formula; symmetry; system; theory; computed lowest direct bandgap [eV]; experiment
Ga4AlAs5; No. 82; -; HSE06@PBE; 1.531; Al0.2Ga0.8As (alloy, F-43m): band gap = 1.76 eV (film, low temperature, -400 mV bias, photocurrent onset)
α-chromium(III) oxide; -; -1.5% uniaxial strain along [0001]; DFT (LDA); 1.450; Cr2O3 (corundum, R-3c): smallest direct gap = 3.2 eV (film, 300 K, UV-Vis-IR absorption)
magnesium niobate; No. 136; -; RPBE; 2.220; MgNb2O6 (Pbcn): optical gap = 4.2 eV (single crystal, 15 K, optical absorption edge)
Ge2STe; No. 8; +1.2% uniaxial strain along [100]; DFT-PBE; 0.748; -
cristobalite silica; No. 92; +3% biaxial strain in the (110) plane; hybrid DFT (HSE06); 7.482; unstrained SiO2 (P42/mnm): optical gap = 8.75 eV (single crystal, 290 K, optical absorption threshold)
Sn2S3Se; No. 156; -; GLLB-SC; 1.783; -
ZnMgAl4O8; No. 216; -; PBE+D3; 4.316; -
Cd3SSeTe; P3m1; -; hybrid DFT (HSE06); 0.558; -
magnesium chloride; -; 2D sheet; AM05; 6.312; -
ZrCe3O8; No. 12; at 10 GPa; DFT-PBE; 2.293; -
GaInP2; No. 156; -; DFT-PBEsol; 0.415; Ga0.5In0.5P (alloy, F-43m): band gap = 1.9 eV (298 K, direct, random alloy (disordered Ga/In))
lead(II) chloride; No. 225; -1.5% uniaxial strain along [110]; GW (G₀W₀@PBEsol); 5.041; unstrained PbCl2 (orthorhombic, Pnma): band gap = 4.86 eV (5 K, from n=1 and n=2 excitons, assumed hydrogenic, exciton series)
In2Mg2O5; No. 194; +1% biaxial strain in the (11-20) plane; DFT (r2SCAN); 2.175; -
ZnMgO2; No. 6; +2% biaxial strain in the (010) plane, other dimensions held; DFT-PBEsol; 1.529; ZnMgO2 (alloy, P63mc): band gap = 4.5 eV (film)
GeSi5N8; No. 6; +0.5% biaxial strain in the (010) plane; DFT-PBEsol; 4.083; -
SnK2I6; No. 128; -; HSE06@PBE; 1.302; -
NbCs3O8; No. 121; -; HSE06@PBE; 5.260; -
AgAlS2; R3m; -; PBE0; 3.472; AgAlS2 (chalcopyrite, I-42d): band gap = 3.13 eV
AlInCu2O4; No. 164; -; GW (G₀W₀@PBEsol); 2.589; -
Al2ScYN4; No. 12; -; GW (G₀W₀@PBEsol); 2.818; -
SiGe5N8; No. 6; -; DFT-PBEsol; 2.511; -
BaFCl; No. 129; on the lattice of PbFCl; HSE06@PBE; 6.491; -
molybdenum disulphide; -; 2D sheet, +1.5% uniaxial strain along a shortest lattice vector; hybrid DFT (HSE06); 2.087; -
lead indium tantalate; No. 123; -; r²SCAN+rVV10; 2.714; -
Na2K2OI2; No. 139; +1.2% biaxial strain in the (001) plane; HSE06@PBE; 2.982; -
HgCdSe2; No. 115; at 1 GPa; B3LYP; 1.056; -
GeSiO4; P21212; at 2 GPa; DFT-PBE; 2.953; -
ZrHfBa2O6; No. 123; -; HSE06@PBE; 5.351; -
Sn2HfS5Se; -; 2D sheet, -0.75% biaxial strain in its plane; HSE06@PBE; 2.092; -
WZ indium phosphide; -; -; PBE+rVV10L; 0.542; InP (P63mc): band gap = 1.42 eV (nanostructure, 300 K, photoluminescence)
MoWO6; No. 11; -; rev-vdW-DF2; 1.969; -
AlInPAs; No. 160; -1.5% biaxial strain in the (0001) plane; PBE0@PBE; 2.144; -